Calculations on the Co-Ag-Al compound CoAgAl2 (P4/mmm, No. 123) with PET-OMat-S (machine-learned potential) yield a cell volume per atom of 14 Å3/atom. Calculations on WMoAl10 (P312) with EAM (force field) yield a cell volume per atom of 17 Å3/atom. With MACE-MPA-0 (machine-learned potential), we obtain for orthorhombic tridymite (silica) (C222_1, No. 20) a cell volume per atom of 16 Å3/atom. As measured, it has a volume of 15.08 Å³/atom (diffraction). Calculations on sodium niobium oxide (NaNbO2) (P6_3/mmc, No. 194) with PET-OMAD-S (machine-learned potential) yield a cell volume per atom of 11 Å3/atom. When NaNbO2 (P63/mmc) is measured, the volume is 11.01 Å³/atom (diffraction). With PBE, we obtain for ZrTi2MoSi8 (C222) (-1.2% uniaxial strain along [001]) a cell volume per atom of 15 Å3/atom. With PET-OMat-S (machine-learned potential), we obtain for HScO2 (Pa-3, No. 205) a cell volume per atom of 9 Å3/atom. With PET-OMat-S+D3(BJ) (machine-learned potential), we obtain for Ga2S2Te (I4_1md, No. 109) (under biaxial strain of +0.8% in the (001) plane) a cell volume per atom of 25 Å3/atom. With PBE+U, we obtain for strontium iron cobalt oxide (SrFeCo4O7) (Cmc2_1, No. 36) a cell volume per atom of 12 Å3/atom. With PET-OMat-S (machine-learned potential), we obtain for bismuth ferrite (R3c, No. 161) (under biaxial strain of +1% in the (0001) plane) (remark: not the ground state) a cell volume per atom of 13 Å3/atom. Measurements on unstrained BiFeO3 (R3c) find a volume of 12.40 Å³/atom (10 K, diffraction). Calculations on the La-Cr-Ni-Tl compound LaCrNi2Tl6 (Pmmn, No. 59) with PBE yield a cell volume per atom of 23 Å3/atom. Calculations on Li2HCl (R-3m) with PBE yield a cell volume per atom of 13 Å3/atom. Calculations on cadmium zinc selenide (CdZnSe2) (P-4m2, No. 115) with PBE yield a cell volume per atom of 26 Å3/atom. With PBEsol, we obtain for copper indium tungsten oxide (CuInW2O8) (C2/c, No. 15) (under biaxial strain of +0.5% in the (001) plane) a cell volume per atom of 12 Å3/atom. When unstrained CuInW2O8 (C2/c) is measured, the volume is 11.68 Å³/atom (diffraction). With PBE, we obtain for In2Al2O3S3 (R3, No. 146) (at 5 GPa) a cell volume per atom of 14 Å3/atom. With PET-OMAD-S (machine-learned potential), we obtain for lead zirconate (P4mm, No. 99) a cell volume per atom of 14 Å3/atom. When PbZrO3 (Pbam) is measured, the volume is 14.27 Å³/atom (100 K, diffraction). With Stillinger-Weber (force field), we obtain for zinc selenide (under biaxial strain of +3% in the (111) plane) a cell volume per atom of 24 Å3/atom. Experimentally, unstrained ZnSe (F-43m) has a volume of 22.76 Å³/atom (diffraction). Calculations on Ca3GeO (Imma) with r2SCAN yield a cell volume per atom of 21 Å3/atom. As measured, Ca3GeO (Pm-3m) has a volume of 21.14 Å³/atom (diffraction). With PBE+U, we obtain for calcium manganese chromium oxide (Ca3Mn2CrO8) (P2_1, No. 4) a cell volume per atom of 12 Å3/atom. With PBEsol, we obtain for YScAl2O6 (P21/c) (at 2.5 GPa) a cell volume per atom of 11 Å3/atom. With r2SCAN, we obtain for indium yttrium aluminum nitride (InYAl2N4) (P-42m, No. 111) a cell volume per atom of 13 Å3/atom. Calculations on iron cobalt boride (FeCo3B4) (Pm, No. 6) with PBEsol yield a cell volume per atom of 8 Å3/atom. With PBEsol, we obtain for layered perovskite Sr2MoO4 (I4/mmm, No. 139) (under biaxial strain of -3% in the (001) plane) a cell volume per atom of 13 Å3/atom. Calculations on the Cd-Zn compound CdZn9 (Amm2, No. 38) (under biaxial strain of -1.5% in the (001) plane) with SevenNet-0 (machine-learned potential) (remark: doubtful: it relaxed to a cell whose proportions differ from the given one's by over 8%) yield a cell volume per atom of 16 Å3/atom. With GFN1-xTB (tight binding), we obtain for tungsten disulfide (P6_3/mmc, No. 194) (under biaxial strain of +2% in the (0001) plane) a cell volume per atom of 18 Å3/atom. When unstrained WS2 (P63/mmc) is measured, the volume is 17.68 Å³/atom (diffraction). With PET-OMat-S (machine-learned potential), we obtain for the Mo-Ni compound Mo2Ni (Fm-3m, No. 225) (at 3 GPa) a cell volume per atom of 16 Å3/atom. With CHGNet 0.3.0 (machine-learned potential), we obtain for tetragonal Ruddlesden-Popper Sr3Hf2O7 (I4/mmm, No. 139) (-2.4% [110] uniaxial strain) a cell volume per atom of 15 Å3/atom. With LDA, we obtain for lead beryllium germanide (PbBe2Ge2) (P4/nmm, No. 129) (+3% [100] uniaxial strain) a cell volume per atom of 16 Å3/atom. With PW91, we obtain for Na3As (P63/mmc) a cell volume per atom of 26 Å3/atom. Experimentally, it has a volume of 25.17 Å³/atom (diffraction). With PBE, we obtain for FeB-type hafnium monosilicide a cell volume per atom of 17 Å3/atom. As measured, HfSi (Pnma) has a volume of 16.97 Å³/atom (diffraction). With PET-OMat-S (machine-learned potential), we obtain for WN (P63/mmc) (+1.5% biaxial strain in the (0001) plane) a cell volume per atom of 11 Å3/atom. As measured, unstrained WN (P-6m2) has a volume of 10.23 Å³/atom (diffraction). Calculations on TiMoN2O2 (C2/m) (-0.5% biaxial strain in the (010) plane) with PBE yield a cell volume per atom of 13 Å3/atom. Calculations on strontium iron oxide (Sr4Fe4O11) (Cmmm, No. 65) (-1% [001] uniaxial strain) with PBEsol yield a cell volume per atom of 11 Å3/atom. In the lab, unstrained Sr4Fe4O11 (Cmmm) shows a volume of 12.17 Å³/atom (diffraction).